DFT results

Zn4HgSeTe4 (P1) (+0.8% biaxial strain in the (001) plane) was studied in PET-MAD-S 1.6+D3(BJ) (machine-learned potential), where its mean atomic volume equals 28.2 Å³ per atom. Sc4AgNi2Li (R-3m) was studied in DFT (LDA), where its theoretical energy band gap equals 0.00 eV. InAgSe2 (Ama2, orthorhombic) was studied in DFT (PBEsol), where its heat of formation equals -0.33 eV atom⁻¹. As measured, InAgSe2 (I-42d) has a formation enthalpy of -241.8 kJ/mol. Ru2ReY2 (Immm, orthorhombic) was studied in PBEsol+DMFT, where its largest paramagnetic-state d-shell local moment at long times equals 0.071 Bohr magnetons, its max. instantaneous d moment equals 1.527 Bohr magnetons and its quasiparticle mass enhancement equals 1.079. CoCs2F6 (Fm-3m, cubic) was studied in CHGNet 0.3.0 (machine-learned potential), where its mean atomic volume equals 21.6 Å³ per atom. Measurements on it find a volume of 19.68 Å³/atom (diffraction). B20 CrGe (P213) (-1% biaxial strain in the (001) plane) was studied in MACE-MPA-0 (machine-learned potential), where its mean atomic volume equals 13.6 Å³ per atom. Within DFT (PBEsol), Co4CuSe8 (F-43m) is found to have a mean atomic volume of 17.9 Å³ per atom. C6Al2Cl10N2S4 (P-1, triclinic) (uniaxial [001] strain of +2%, laterally clamped) was studied in DD-r2SCANH, where its theoretical minimum vertical band gap equals 2.576 eV. Within DFT (r2SCAN), Al4CuNb5 (P4/mmm, tetragonal) is found to have a mean atomic volume of 16.3 Å³ per atom. Within r2SCAN+SOC, GaZn2La4 (R-3m, rhombohedral) is found to have a DOS within ~0.2 eV of EF of 1.031 states/eV per atom. paraguanajuatite (Bi2Se3) was studied in rev-vdW-DF2, where its mean atomic volume equals 29.0 Å³ per atom. In the lab, it shows a volume of 28.38 Å³/atom (diffraction). Within r2SCAN+D3(BJ), C18H8N4Se2 (C2/m, monoclinic) (1 GPa) is found to have a lattice parameter a of 10.85 Å, a b of 18.04 Å, a c lattice constant of 3.251 Å, a ρ_calc of 2.311 g cm⁻³, a mean nearest-neighbour distance of 1.256 Å and an average distance from the Se site to its first coordination shell of 1.881 Å. Zr2HfSiC4 (P3m1, trigonal) (5 GPa) was studied in hybrid DFT (HSE06), where its theoretical minimum vertical band gap equals 1.660 eV and its directionally averaged hole effective mass (harmonic mean) equals 1.095 m_e. Within DFT (r2SCAN), PtCdBa (P4/nmm, tetragonal) (+2.4% (001) biaxial strain) is found to have a mean atomic volume of 27.8 Å³ per atom. Within DFT (PBEsol), GeSiO3 (P2/c) is found to have a me* of 0.97 m_e. Ga9Mn3Y (C2/m, monoclinic) was studied in SevenNet-0 (machine-learned potential), where its mean atomic volume equals 16.0 Å³ per atom. Within r2SCAN+rVV10, Si2H2Cl4 (P21/c, monoclinic) is found to have a minimum first-shell distance around H of 1.475 Å and a distance from hydrogen to the furthest atom in its first coordination sphere of 1.475 Å. Within r2SCANh, InGa3Al4As8 (C2) (at 4.5 GPa) is found to have a theoretical minimum vertical band gap of 1.885 eV. A sheet of Hf4ZrSe10 was studied in optPBE-vdW, where its electron affinity χ equals 5.11 eV. CuLiRbAs (P21/m, monoclinic) (+1% (001) biaxial strain) was studied in DFT (r2SCAN), where its theoretical minimum vertical band gap equals 1.009 eV. Within sX-LDA, Ti2TaC (Cmmm, orthorhombic) is found to have a theoretical energy band gap of 0.00 eV. Bi4Rh3CoP4 (P1, triclinic) (-2% (100) biaxial strain) was studied in CHGNet 0.3.0 (machine-learned potential), where its E_strain equals 3.504 meV atom⁻¹ and its mean biaxial stress (tension positive) equals -1.385 GPa. RuP (Immm) was studied in DFT (PBEsol), where its DOS within ~0.2 eV of EF equals 0.462 states/eV per atom, its mean Fermi speed equals 5.102 10⁵ m/s, its GH equals 45.14 GPa, its Young's modulus (Voigt–Reuss–Hill average) equals 126.9 GPa, its Poisson's ratio (Hill) equals 0.406 and its vL (polycrystal) equals 5.896 km s⁻¹. CuAg2Co2 (I4mm, tetragonal) was studied in hybrid DFT (HSE06), where its net magnetic moment μ equals 0.81 μ_B/atom.